Computed values

hexagonal epsilon-NbN, at 6 GPa by PET-OMat-S (machine-learned potential) -> V/N 10.9 Å³/atom [measured: NbN (Fm-3m) at ambient pressure: volume = 10.47 Å³/atom (diffraction)]